First-principles data

HSE06@PBE gives trigonal PtSnS2Se2 (P3m1, #156) a computed lowest direct bandgap of 1.672 eV.

HSE06@PBE gives trigonal Ga2In2Se3Te (P3m1, #156) a computed lowest direct bandgap of 0.730 eV.

DFT-PBE predicts that tetragonal SnTi3S8 (P-4m2, #115) (pressure: 10 GPa) (remark: doubtful: the gap is so narrow that the bands may be crossed or inverted) has a computed lowest direct bandgap of 0.041 eV.

HSEsol predicts that monoclinic InSc2Y3N6 (P2/m, #10) (ε_[100] = +0.75%, uniaxial) has a computed lowest direct bandgap of 1.527 eV.

r2SCAN+D3(BJ) predicts that monoclinic AgNaGeS3 (P2_1, #4) has a computed lowest direct bandgap of 1.907 eV.

DFT-PBEsol gives trigonal LuLa3O6 (P3m1, #156) a computed lowest direct bandgap of 3.914 eV.

DFT-HSE06 gives NaYbS2 (R-3m) (+1% uniaxial strain along [0001]) (remark: 4f levels left out) a computed lowest direct bandgap of 4.284 eV.

DFT-PBE predicts that ilmenite-type ZnGeO3 (biaxially strained by -1% in the (10-10) plane) has a computed lowest direct bandgap of 2.306 eV.

HSE06@PBE predicts that trigonal Zn2BeS2Se (P3m1, #156) has a computed lowest direct bandgap of 3.077 eV.

mBJ predicts that monoclinic GeSiN2O (P2_1, #4) (biaxially strained by +2.25% in the (100) plane) has a computed lowest direct bandgap of 4.893 eV.

rSCAN gives rock-salt InN (Fm-3m) a computed lowest direct bandgap of 1.340 eV. In the lab, InN (P63mc) shows a band gap of 0.7 eV (300 K, direct).

rev-vdW-DF2 gives orthorhombic Li2SiO3 (Cmc2_1, #36) a computed lowest direct bandgap of 5.445 eV.

r2SCAN+rVV10 gives WMoS2Te2 (P-6m2) (at 4 GPa) (remark: doubtful: the gap is so narrow that the bands may be crossed or inverted) a computed lowest direct bandgap of 0.340 eV.

DFT-HSE06 gives cubic Rb2S (Fm-3m, #225) (same cell size and shape as K2S) a computed lowest direct bandgap of 3.715 eV.

optB88-vdW predicts that rhombohedral GaNaTe2 (R3m, #160) has a computed lowest direct bandgap of 0.346 eV.

DFT-HSE06 gives a 2D slab of Bi2PbTe4 a computed lowest direct bandgap of 1.652 eV.

GLLB-SC gives a sheet of MoS2 (+1.2% biaxial strain in its plane) a computed lowest direct bandgap of 2.047 eV.

DFT-HSE06 predicts that tetragonal TiHfPb2O6 (P4/mmm, #123) has a computed lowest direct bandgap of 2.848 eV.

DFT-r2SCAN predicts that trigonal SiC (P3m1, #156) (ε_biax = +3% in the (10-10) plane, all other strains zero) has a computed lowest direct bandgap of 3.201 eV. Measurements on unstrained SiC (3C, F-43m) find a smallest direct gap of 6.0 eV (298 K).

DFT-r2SCAN predicts that delta-V2O5 (C2/c) has a computed lowest direct bandgap of 1.704 eV. In experiments on V2O5 (Pmmn), the smallest direct gap is 2.3 eV (powder, diffuse reflectance).

DFT-PBE gives trigonal AlSbO4 (P3_221, #154) a computed lowest direct bandgap of 2.754 eV.

DFT-PBE predicts that tetragonal CdPbCs2Br6 (P4/mmm, #123) has a computed lowest direct bandgap of 2.056 eV.

GW (G₀W₀@PBE) predicts that rock salt PbSe has a computed lowest direct bandgap of 0.596 eV. Measurements on it find a smallest direct gap of 0.29 eV (rocksalt, 300 K).

PBE0 predicts that rhombohedral ScY3O6 (R3, #146) has a computed lowest direct bandgap of 6.908 eV.

HSE06@PBE gives monoclinic Al2Ag2SeS3 (C2, #5) (biaxially strained by -3% in the (001) plane) a computed lowest direct bandgap of 2.981 eV.

LDA (VWN) gives orthorhombic GeTe a computed lowest direct bandgap of 0.453 eV.

DFT (LDA) gives cubic InAl3As4 (P-43m, #215) (same cell size and shape as InGa3As4) a computed lowest direct bandgap of 1.160 eV.

HSE06@PBE gives monoclinic Zn2MgO3 (Cm, #8) (ε_biax = +2.4% in the (100) plane, all other strains zero) a computed lowest direct bandgap of 3.175 eV. Experiment gives Zn2MgO3 (alloy, P63mc) a band gap of 3.99 eV (film, optical transmission).

PW91 gives KLiNb2O6 (R3m) (-0.8% biaxial strain in the (0001) plane) a computed lowest direct bandgap of 2.201 eV.

DFT (LDA) gives cinnabar (HgS) (P3221) (-3% biaxial strain in the (0001) plane) a computed lowest direct bandgap of 0.850 eV. As measured, unstrained HgS (cinnabar (alpha), P3121) has a band gap of 2.1 eV (direct).

HSE06@PBE predicts that HfC (P63mc) (started as P63mc (form 1)) has a computed lowest direct bandgap of 1.600 eV.

HSEsol predicts that Sr2SnTiO6 (Pmm2) has a computed lowest direct bandgap of 4.191 eV.